Simulation summary

1. rhombohedral Ag-Cu-Pd-Sn compound AgCuPdSn (space group R3m, no. 160), at 6 GPa: GGA-PBEsol density of states within about 0.2 eV of the Fermi level 0.319 states/eV per atom
2. monoclinic In2GaSe3 (indium gallium selenide) (space group C2/m, no. 12), biaxially strained by -4.5% in the (001) plane: PBE+D3(BJ) longest distance from In to its first shell of neighbours 2.722 Å, strain normal to the (001) plane 11.96 %
3. orthorhombic Ag-Cu-Ni-Sn compound Ag3Cu2NiSn2 (space group Pmm2, no. 25), biaxially strained by -1% in the (010) plane: PET-OMat-S (machine-learned potential) energy relative to the unstrained cell 1.235 meV/atom, mean in-plane stress, positive in tension -1.145 GPa
4. novgorodovaite (CaCH2O3Cl), biaxially strained by +2% in the (001) plane: r²SCAN volume 12 Å³ per atom [measured: unstrained CaCH2O3Cl (C2/m): volume 11.88 Å³/atom (diffraction)]
5. orthorhombic magnesium aluminate (space group Imma, no. 74), biaxially strained by +1.2% in the (010) plane: rigid-ion Morse (force field) volume 9 Å³ per atom [measured: unstrained MgAl2O4 (Fd-3m): volume 9.45 Å³/atom (diffraction)]
6. BiTaC2 (space group P63mc): GGA-PBE (remark: doubtful: it includes the strain energy of another functional's geometry) energy of formation 0.7 eV per atom
7. rhombohedral MoSn3S8 (molybdenum tin sulfide) (space group R-3m, no. 166): r²SCAN+rVV10 largest spin moment on one atom 1.570 μB
8. TaWSe4 (tantalum tungsten selenide), two-dimensional structure, uniaxial strain of +2% in the sheet plane, transverse to the shortest primitive vector: rSCAN work function 5.5 eV